Computed values

fcc calcium by PBE+D3 => net spin moment 0.00 μ_B/atom
chalcopyrite ZnSiP2 [I-42d], on the r2SCAN structure by DFT-HSE06 (remark: on the structure from r²SCAN) => electronic part of the relative permittivity (εel) 8.87; vs expt.: electronic permittivity 9.68 (along c, 300 K, infrared reflectivity)
Pb2VO8Se2Cl [No. 4] by RPBE (remark: it relaxed far from the starting structure) => enthalpy of formation -1.22 eV atom⁻¹
YAG (yttrium aluminum garnet) by revPBE+D3 => elastic constant C33 314 GPa, elastic constant C44 107 GPa, elastic constant C66 107 GPa; vs expt.: C44 113.7 GPa (single crystal)
γ-tin(IV) nitride by vdW-DF-cx => elastic constant C33 258 GPa, elastic constant C44 128 GPa, elastic constant C66 128 GPa
calcite-type gallium borate by vdW-DF2 => calculated band gap Eg 3.25 eV
cubic BaTiO3 [Pm-3m] by rVV10 => mean atomic volume 13.1 A^3/atom; vs expt.: volume 13.14 Å³/atom (298 K, diffraction)
V2CAs MAX phase by RPBE => a-axis length 3.126 Å, lattice parameter c 11.479 Å; vs expt.: a = 3.11, c = 11.3 Å (MAX phase)
alpha-scandium by DFT-PBEsol => a-axis length 3.277 Å, lattice parameter c 5.082 Å; vs expt.: a = 3.31 Å (hcp)
Ag3VO4 (silver orthovanadate) [No. 15], r2SCAN-optimized structure by B3LYP => calculated direct band gap 2.83 eV
intermetallic Nb3Au [No. 223] by BEEF-vdW => enthalpy of formation -0.05 eV atom⁻¹
C15 Laves phase Ir2Ce by vdW-DF2 => a-axis length 7.862 Å; vs expt.: a = 7.571 Å (C15 Cu2Mg type)
rubidium antimonide RbSb [No. 19] by r²SCANh => enthalpy of formation -0.59 eV atom⁻¹; vs expt.: formation enthalpy -100 kJ/mol (298.15 K, National Bureau of Standards selected value)
strontium cadmium antimonide SrCd2Sb2 [No. 164], after r2SCAN+rVV10 structural relaxation by DD-RSH-CAM => calculated direct band gap 0.74 eV
gray arsenic by OFR2 => isotropic shear modulus 36.3 GPa, effective isotropic Young modulus Y 87.5 GPa, isotropic Poisson's ratio 0.206, elastic constant C11 140 GPa, elastic constant C12 40.0 GPa, elastic constant C13 27.9 GPa; vs expt.: Young's modulus 75.8 GPa, C11 123.6 GPa (295 K, quoted from Pace et al.), C12 19.7 GPa (α-As), C13 64.3 GPa (trigonal, single crystal, 298 K)
intermetallic NbAu2 [No. 191] by vdW-DF3-opt2 => enthalpy of formation -0.17 eV atom⁻¹
Tl2Ba2CaCu2O8 [I4/mmm] by optB88-vdW => longitudinal acoustic velocity (vL) 4.61 km/s, vT 2.55 km/s, θ_Debye 342 K; vs expt.: Debye temperature 254 K
3R-zirconium dichloride by RPBE (remark: it relaxed far from the starting structure) => enthalpy of formation -1.59 eV atom⁻¹; vs expt.: ZrCl2 (phase not stated): formation enthalpy -502 kJ/mol (298.15 K)
δ-erbium sesquisulfide by r²SCAN+D3 => enthalpy of formation -2.42 eV atom⁻¹
ZnSnSb2 (zinc tin antimonide) [No. 122] by r²SCAN+rVV10 => mean atomic volume 31.1 A^3/atom
Ba4B11O20F [No. 36] by revPBE+D3 => a-axis length 18.986 Å, unit-cell edge length b 10.771 Å, lattice parameter c 8.682 Å; vs expt.: a = 18.811, b = 10.715, c = 8.603 Å (296 K, diffraction, on the paper's own axes)
BaCrO4 (barium chromate) [No. 62] by HSEsol => calculated direct band gap 4.57 eV; vs expt.: band gap 2.63 eV
Heusler Ni2HfAl [Fm-3m], on the r2SCAN structure by RPA => cohesion energy 5.11 eV atom⁻¹
olivine lithium magnesium phosphate by r²SCAN0 => mean atomic volume 9.8 A^3/atom; vs expt.: volume 10.05 Å³/atom (diffraction)
Ca2N [R-3m] by RPBE => elastic constant C33 50.5 GPa, elastic constant C44 3.1 GPa, elastic constant C66 34.1 GPa
cesium yttrium cadmium selenide CsYCdSe3 [No. 63] by DFT-r2SCAN => enthalpy of formation -1.61 eV atom⁻¹
monoclinic neodymium dititanate [No. 4] by DFT-PBE => a-axis length 7.693 Å, unit-cell edge length b 5.527 Å, lattice parameter c 13.299 Å, crystallographic angle β 98.42 degrees; vs expt.: a = 7.675, b = 5.466, c = 13.005 Å (monoclinic layered perovskite, ceramic, X-ray diffraction, on the paper's own axes)
Heusler FeCo2Si by MS2 => m_spin(Co) 1.49 μ_B, m_spin(Fe) 2.97 μ_B; vs expt.: ordered moment 1.2 μB (L2_1 full Heusler, for Co, 300 K, XMCD at L2), ordered moment 2.6 μB (L2_1 full Heusler, for Fe, 300 K, XMCD at L2)
rhombohedral LaAlO3 [R-3c] by DFT-r2SCAN => isotropic shear modulus 112 GPa, effective isotropic Young modulus Y 285 GPa, isotropic Poisson's ratio 0.265, elastic constant C11 361 GPa, elastic constant C12 140 GPa, elastic constant C13 102 GPa; vs expt.: C11 337 GPa (Brillouin scattering and ultrasound), C12 151 GPa (Brillouin scattering and ultrasound), C13 93 GPa (Brillouin scattering and ultrasound)
B4C [Cm] by DFT-PBEsol => B0 245 GPa; vs expt.: B4C (rhombohedral, R-3m): bulk modulus 254 GPa (298 K)
Eu3S4 (europium(II,III) sulfide) [No. 220] by rev-vdW-DF2 => m_spin(Eu) 6.43 μ_B
rock-salt calcium telluride [No. 225] by vdW-DF3-opt2 => elastic constant C33 95.0 GPa, elastic constant C44 19.3 GPa, elastic constant C66 19.3 GPa